{"formula": "TiReGe", "sg": "P-62m", "xc": "DFT-PBE", "atomic volume [Å^3/atom]": 15}
{"formula": "YSc2GaN4", "sg": "Cm", "xc": "DFT-PBEsol", "ΔE_f [eV atom⁻¹]": -1.5}
{"formula": "InBNSb", "sg": "P3m1", "case": "-0.75% (11-20) biaxial strain", "xc": "DFT-PBE", "density of states at the Fermi level [states/eV per atom]": 0.159, "E_strain [meV atom⁻¹]": 1.217, "average in-plane stress (tensile positive) [GPa]": -1.542}
{"formula": "Pb2TiRuO6", "sg": "I4/m", "xc": "SevenNet-0 (machine-learned potential)", "atomic volume [Å^3/atom]": 13}
{"formula": "Zr3Si3P8", "sg": "P-6", "case": "at 20 GPa", "xc": "DFT (LDA)", "atomic volume [Å^3/atom]": 14}
{"formula": "Li2TaSbO6", "sg": "R3", "xc": "DFT-PBEsol", "length of lattice vector a [Å]": 5.141, "unit-cell parameter c [Å]": 13.69, "ρ [g cm⁻³]": 6.560, "mean NN distance [Å]": 1.968, "shortest O–X distance (X in the first shell) [Å]": 1.954, "longest O–X distance (X = first-shell neighbor) [Å]": 2.014}
{"formula": "bridgmanite (MgSiO3)", "xc": "MACE-MPA-0 (machine-learned potential)", "E − E(P21/c) [meV atom⁻¹]": 231.1}
{"formula": "SbNbO4", "sg": "Pnna", "xc": "DFT-r2SCAN", "atomic volume [Å^3/atom]": 14, "expt.": "SbNbO4 (Pna21): volume 13.47 Å³/atom (diffraction)"}
{"formula": "In2Al4N5P", "sg": "P3m1", "case": "+1% (0001) biaxial strain", "xc": "DFT-PBEsol", "atomic volume [Å^3/atom]": 14}
{"formula": "ordered Hf0.25Zr0.75N", "sg": "C2/m", "case": "[010] axis strained uniaxially by +1.6%", "xc": "SevenNet-0 (machine-learned potential)", "E_strain [meV atom⁻¹]": 2.227, "σ_uniaxial (tensile > 0) [GPa]": 3.678}
{"formula": "Ti2Nb2CoRu3", "sg": "Fmmm", "case": "-2.25% (100) biaxial strain", "xc": "DFT-PBEsol", "remark": "doubtful", "atomic volume [Å^3/atom]": 14}
{"formula": "SiGe", "sg": "Cm", "xc": "r2SCAN+rVV10", "hole conductivity effective mass (directional harmonic mean) [m_e]": 0.155}
{"formula": "B2 KI", "case": "+0.8% (110) biaxial strain", "xc": "rSCAN", "theoretical energy gap [eV]": 4.0, "expt.": "unstrained KI (B1 (NaCl-type), Fm-3m): band gap 6.2 eV"}
{"formula": "In3Ga2AlSb6", "sg": "Cm", "case": "+0.75% (001) biaxial strain", "xc": "DFT-PBEsol", "longest Al–X distance (X = first-shell neighbor) [Å]": 2.721, "out-of-plane strain ε_⊥ for the (001) orientation [%]": -0.462}
{"formula": "Ti5Te4", "sg": "I4/m", "case": "at 4 GPa", "xc": "DFT-PBE", "change in cell volume [%]": -4.985}
{"formula": "GaAlSb2", "sg": "P-4m2", "xc": "DFT (LDA)", "theoretical energy gap [eV]": 0.4}